Ge2HfTiO6 (space group Amm2, no. 38), in the Sn2HfTiO6 lattice by HSE06 hybrid DFT -> calculated band gap 3.58 eV
BaI2 (space group P-3m1) by HSE06@PBE -> calculated band gap 4.34 eV
SbNbO4 (space group P-6m2) by DFT (PBE) -> calculated band gap 0.00 eV [experiment: SbNbO4 (Pna21): band gap 3.1 eV (powder)]
ZrSnS2Se2 (space group P3m1, no. 156) by HSE06@PBE -> calculated band gap 0.87 eV
wurtzite magnesium telluride (space group P63mc, no. 186) by HSE06@PBE -> calculated band gap 3.28 eV [experiment: band gap 3.49 eV (β, wurtzite, direct)]
PbSnO3 (lead metastannate) (space group P4mm, no. 99) by GW (G₀W₀@PBEsol) -> calculated band gap 2.10 eV [experiment: PbSnO3 (Fd-3m): band gap 2.8 eV (powder, UV-vis diffuse reflectance)]
GeS2, sheet by SCAN -> calculated band gap 1.84 eV
Al2NP (space group P3m1, no. 156) by PBE0 -> calculated band gap 0.86 eV
rock-salt SrSe (space group Fm-3m) by r2SCAN meta-GGA -> calculated band gap 2.65 eV [experiment: band gap 3.81 eV (NaCl type, single crystal, 2 K, indirect, X conduction band to Gamma valence band)]
SnSi3C4 (space group P3m1, no. 156) by GFN1-xTB (tight binding) -> calculated band gap 2.04 eV
Ge2SSe (space group Pmn21, no. 31) by HSE06@PBE -> calculated band gap 1.34 eV [experiment: Ge2SSe (alloy, Pnma): band gap 1.38 eV (polarised absorption and photoreflectance)]
Sn2Ge3Si3 (space group P3m1, no. 156), external pressure of 4 GPa by MS2 -> calculated band gap 0.00 eV
MgSnO2 (space group P21/m, no. 11) by HSE06@PBE -> calculated band gap 2.67 eV
LiH (space group Fm-3m), +2% biaxial strain in the (001) plane, other dimensions held by GW (G₀W₀@PBE) -> calculated band gap 4.67 eV
AuAg3In3Ga (space group Amm2, no. 38), -3% (010) biaxial strain, out-of-plane dimension fixed by PW91 -> calculated band gap 0.00 eV
KBiHf2O6 (space group Amm2) by r2SCAN+rVV10 -> calculated band gap 4.08 eV